{"compound": "hexagonal diamond silicon", "space_group": "P6_3/mmc, #194", "system": "(10-11) facet, 7.3 Å layer with hydrogen surface passivation", "method": "TASK", "E_vac − E_VBM [eV]": 4.9}
{"compound": "Cd2Cs2OSe2", "space_group": "C2/m, #12", "system": "(010) facet, thickness t = 8.7 Å", "method": "r2SCAN+D4", "E_vac − E_VBM [eV]": 4.5}
{"compound": "Cs3O4Ta", "space_group": "I-42m, #121", "system": "(100) facet, thickness t = 15.3 Å", "method": "DFT-HSE06", "E_vac − E_VBM [eV]": 5.5}
{"compound": "Hg2MgS3", "space_group": "Imm2, #44", "system": "(010) facet, thickness t = 18.4 Å", "method": "revTPSS", "E_vac − E_VBM [eV]": 6.0}
{"compound": "AsCuSe2", "system": "(100)-oriented slab, around 8 Å in thickness, indices relative to the ordered structure's axes, outermost As exchanged for Bi", "method": "DFT-r2SCAN", "E_vac − E_VBM [eV]": 4.4}
{"compound": "CdO (cadmium oxide)", "space_group": "I4/mcm, #140", "system": "(110) facet, thickness t = 10.8 Å", "method": "N12-SX", "E_vac − E_VBM [eV]": 5.3}
{"compound": "CdHg2Se3", "space_group": "Cc, #9", "system": "(010) facet, thickness t = 13.0 Å", "method": "DFT-PBEsol", "E_vac − E_VBM [eV]": 5.3}
{"compound": "BaSnF6 (barium hexafluorostannate)", "space_group": "Fm-3m, #225", "system": "(001) facet, thickness t = 4.5 Å", "method": "DFT-HSE06", "E_vac − E_VBM [eV]": 10.1}
{"compound": "orthorhombic CsO4I", "space_group": "Pnma", "system": "(001) surface, 21.6 Å film", "method": "WC", "E_vac − E_VBM [eV]": 6.9}
{"compound": "Ba5Sb4", "space_group": "Cmce, #64", "system": "(001) facet, thickness t = 18.0 Å", "method": "DFT-HSE06", "E_vac − E_VBM [eV]": 2.7}
{"compound": "Sc2InAlN4", "space_group": "P4/mmm", "system": "(110) surface, 6.7 Å film", "method": "DFT-r2SCAN", "E_vac − E_VBM [eV]": 4.0}
{"compound": "AlHfNbO6", "space_group": "P42nm", "system": "(100) surface, 9.3 Å film", "method": "DFT (LDA)", "E_vac − E_VBM [eV]": 7.9}
{"compound": "Pt3S2Te3Se", "system": "sheet", "method": "DFT-PBEsol", "remark": "doubtful", "E_vac − E_VBM [eV]": 5.0}
{"compound": "GaN6Sc3Y2", "space_group": "C2/m, #12", "system": "(100) facet, thickness t = 6.9 Å", "method": "DFT-HSE06", "E_vac − E_VBM [eV]": 3.4}
{"compound": "Be3N2 (beryllium nitride)", "system": "(10-10)-oriented slab, ~7 Å thick", "method": "DFT-r2SCAN", "E_vac − E_VBM [eV]": 5.2}
{"compound": "K2MnHgCl6", "space_group": "P-1", "system": "(110) surface, 7.2 Å film", "method": "DFT-r2SCAN", "remark": "not the ground state", "E_vac − E_VBM [eV]": 6.4}
{"compound": "CsK2Sb (cesium potassium antimonide)", "space_group": "Fm-3m, #225", "system": "(110) facet, thickness t = 9.1 Å", "experiment": "CsK2Sb (Fm-3m): ionisation energy 1.93 eV (film, photoemission spectral response)", "method": "DFT-PBEsol", "E_vac − E_VBM [eV]": 2.7}
{"compound": "Cs2Ga3", "space_group": "I4/mmm", "system": "(101) surface, 5.8 Å film", "method": "DFT-HSE06", "E_vac − E_VBM [eV]": 1.6}
{"compound": "Ag2KRbTe2", "space_group": "P-3m1, #164", "system": "(11-20) facet, thickness t = 9.5 Å", "method": "WC", "E_vac − E_VBM [eV]": 4.2}
{"compound": "F6GaY", "space_group": "Fm-3m, #225", "system": "(001) facet, thickness t = 12.2 Å", "method": "DFT-r2SCAN", "E_vac − E_VBM [eV]": 8.9}
{"compound": "YWN3", "space_group": "Cmcm", "system": "(001) surface, 9.0 Å film", "method": "DFT-r2SCAN", "E_vac − E_VBM [eV]": 6.6}
{"compound": "rhodium(III) oxide(II)", "system": "(100) facet, thickness t = 7.2 Å", "method": "rev-vdW-DF2", "E_vac − E_VBM [eV]": 4.9}
{"compound": "RbNaMgO2", "system": "(001) film, about 9 Å thick (on the ordered crystal's own axes), with Cs for the outermost Rb", "method": "DFT-r2SCAN", "E_vac − E_VBM [eV]": 3.2}
{"compound": "Mg2S5Zn3", "space_group": "I-4m2, #119", "system": "(100) facet, thickness t = 5.8 Å", "method": "DFT-PBEsol", "E_vac − E_VBM [eV]": 5.8}
{"compound": "LiNaO2", "space_group": "P6_3/mmc, #194", "system": "(11-20) facet, thickness t = 8.2 Å", "method": "SCAN+rVV10", "E_vac − E_VBM [eV]": 3.9}
{"compound": "GeLi2PbS3Se", "space_group": "Cm, #8", "system": "(010) facet, thickness t = 13.8 Å", "method": "DFT-HSE06", "E_vac − E_VBM [eV]": 5.6}
{"compound": "As2CoHfY", "space_group": "P6_3mc, #186", "system": "(11-20) facet, thickness t = 8.0 Å", "method": "DFT-HSE06", "E_vac − E_VBM [eV]": 3.8}
{"compound": "As4GaIn4N", "space_group": "I-4, #82", "system": "(100) facet, thickness t = 4.5 Å", "method": "DFT (LDA)", "E_vac − E_VBM [eV]": 4.8}
{"compound": "Br4CaLi2", "space_group": "C2/m, #12", "system": "(110) facet, thickness t = 12.1 Å", "method": "r2SCAN+D3(BJ)", "E_vac − E_VBM [eV]": 7.3}
{"compound": "Cu2SnS2Se", "space_group": "Cmc21", "system": "(110) surface, 5.8 Å film", "method": "DFT-r2SCAN", "E_vac − E_VBM [eV]": 5.2}
{"compound": "CsHg2InSe4", "space_group": "I222, #23", "system": "(100) facet, thickness t = 13.7 Å", "method": "DFT-PBEsol", "E_vac − E_VBM [eV]": 5.3}
{"compound": "Sc2InN3", "space_group": "Pmmn", "system": "(001) surface, 9.6 Å film", "method": "r2SCAN+D3(BJ)+SOC", "E_vac − E_VBM [eV]": 4.5}